DFT results

[BLYP] Sr2InBi5 [I4/mmm, #139], initial structure: Fmmm: ΔHf = -0.43 eV atom⁻¹
[DFT (LDA)] wurtzite HgSe [P63mc]: ΔHf = -0.18 eV atom⁻¹ [experimental value: HgSe (F-43m): formation enthalpy = -10.35 kcal/mol (298 K)]
[DFT (LDA)] Pt3Mg [I4/mmm] (remark: doubtful: it includes the strain energy of another functional's geometry): ΔHf = -0.46 eV atom⁻¹ [experimental value: Pt3Mg (Pm-3m): formation enthalpy = -178 kJ/mol (powder, 298 K, solution calorimetry in tin)]
[BLYP] VWSiC3 [P3m1, #156] (remark: doubtful: it includes the strain energy of another functional's geometry): ΔHf = 0.06 eV atom⁻¹
[DFT-PBEsol] Ta3Mo4 [I4mm, #107]: ΔHf = -0.14 eV atom⁻¹
[SevenNet-l3i5 (machine-learned potential)] BaCa2NP [P4/mmm, #123]: ΔHf = -0.83 eV atom⁻¹
[MACE-MPA-0 (machine-learned potential)] Fe4CoGa2 [R-3m, #166]: ΔHf = -0.14 eV atom⁻¹
[optB88-vdW] Pd2Si3 [P-4c2, #116] (remark: doubtful: it includes the strain energy of another functional's geometry): ΔHf = -0.05 eV atom⁻¹
[DFT-PBE] LuFe10P2 [P4/nmm, #129]: ΔHf = -0.29 eV atom⁻¹
[SCAN] Ru3Ni3GeSi5 [P4mm, #99] (remark: doubtful: it includes the strain energy of another functional's geometry): ΔHf = -0.43 eV atom⁻¹
[DFT-PBEsol] U3Si2C2 [I4/mmm, #139]: ΔHf = -0.23 eV atom⁻¹
[RPA@r2SCAN] PdAu2Zn2 [R-3m, #166]: ΔHf = -0.36 eV atom⁻¹
[r2SCAN+D3(BJ)] WMo3SSe7 [Pm]: ΔHf = -0.76 eV atom⁻¹
[PET-MAD-S 1.6 (machine-learned potential)] CaGeTe2 [P4/mmm, #123]: ΔHf = -0.94 eV atom⁻¹
[DFT (r2SCAN)] BaPdSe3 [P6_3/mmc, #194]: ΔHf = -1.06 eV atom⁻¹
[DFT-PBEsol] Mg2CuAlS4 [I-42m]: ΔHf = -1.11 eV atom⁻¹
[DFT-PBEsol] Cu2CdSiS2Se2 [Fmm2, #42]: ΔHf = -0.45 eV atom⁻¹
[DFT-PBEsol] SnPb3STe3 [P3m1, #156]: ΔHf = -0.20 eV atom⁻¹
[DFT (LDA)] MgIn2Ga [I-4m2, #119]: ΔHf = -0.03 eV atom⁻¹
[DFT-PBEsol] Co2Nb3Ge4 [C2/m, #12]: ΔHf = -0.30 eV atom⁻¹
[BEEF-vdW] La2RhIn4Ge2 [I4/mmm, #139] (remark: doubtful: it includes the strain energy of another functional's geometry): ΔHf = -0.52 eV atom⁻¹
[DFT (r2SCAN)] Au2In4Sb [I4mm]: ΔHf = -0.01 eV atom⁻¹
[SevenNet-l3i5 (machine-learned potential)] Mg2Cd3AuCu2 [C222, #21]: ΔHf = -0.12 eV atom⁻¹
[r2SCAN+D3(BJ)] IFCl2 [P-1, #2]: ΔHf = -0.77 eV atom⁻¹